* ordered Zr$_{0.25}$Hf$_{0.75}$O$_{2}$ (#12), at 6 GPa: HSE06 calculated band gap 5.6 eV
* WTaS$_{2}$Se$_{2}$ (#187): LDA calculated band gap 0.0 eV
* 1T-HfSe$_{2}$, +1.5% biaxial strain in the (0001) plane, other dimensions held: GW (G₀W₀@LDA) calculated band gap 0.9 eV [measured: unstrained HfSe2 (P-3m1): band gap = 1.1 eV]
* ordered Sn$_{0.5}$Si$_{0.5}$O$_{2}$ (#3): PBEsol calculated band gap 2.2 eV